DFT results

Task: estimate the DFT-LDA result for trigonal C2 Ta1 Zr1 (P-3m1).
Answer: volume per atom 11.6 Å³ per atom

Q: What does r2SCAN meta-GGA give for orthorhombic Nb1 Rh1 (Pmma)?
A: The compression modulus is 234 GPa.

Q: What does HISS give for Mn<sub>2</sub>AlB<sub>2</sub> MAB phase (+2.4% biaxial strain in the (100) plane) (remark: doubtful: the cells may be in different spin or electronic states, so their differences needn't come from the stated change)?
A: The volume per atom is 9.8 Å³ per atom.
Experimentally, unstrained Mn2AlB2 (Cmmm) has a volume of 9.35 Å³/atom (diffraction).

Task: estimate the r2SCAN meta-GGA result for tetragonal K1 Nb2 O6 Y1 (I-42m).
Answer: heat of formation -2.93 eV per atom

Task: estimate the DFT (PBEsol) result for monoclinic Ag2 S1 Te2 (C2/m) (-1.5% uniaxial strain along [010]).
Answer: calculated band gap E<sub>g</sub> 0.00 eV

Task: estimate the PBEsol+DMFT result for orthorhombic O2 Sn2 Ti5 V1 (Amm2).
Answer: long-time d-shell moment in the paramagnet (maximum over sites) 0.500 μB, instantaneous d-shell moment (maximum over sites) 1.977 μB and quasiparticle mass renormalization 1.349

Task: estimate the SCAN+rVV10 result for TiTe3 (P4/mmm).
Answer: magnetic moment 0.50 μB/atom

Q: What does SevenNet-l3i5 (machine-learned potential) give for tetragonal ordered Sn<sub>0.5</sub>Ge<sub>0.5</sub>Se<sub>2</sub> (P-42c)?
A: The volume per atom is 31.4 Å³ per atom.

Q: What does r2SCAN meta-GGA give for orthorhombic Fe1 Nb8 (Fmmm) (at 4 GPa)?
A: The volume per atom is 16.7 Å³ per atom.

Task: estimate the OFR2 result for tetragonal Hf2 Si1 (I4/mcm) (-1.5% uniaxial strain along [100]).
Answer: density of states within about 0.2 eV of the Fermi energy 0.400 states/eV per atom, energy relative to the unstrained structure 3.130 meV atom⁻¹ and uniaxial stress σ (positive in tension) -3.525 GPa

Task: estimate the DFT (PBEsol) result for monoclinic Ge3 O8 Pb1 (C2/m) (+1.6% uniaxial strain along [010], other dimensions held) (remark: doubtful: the gap is so narrow that the bands may be crossed or inverted).
Answer: calculated direct gap E<sub>g</sub>,dir 0.089 eV

Q: What does WC give for monoclinic O9 Pb1 Sn4 (C2)?
A: The hole conductivity effective mass (directional harmonic mean) is 1.457 m0.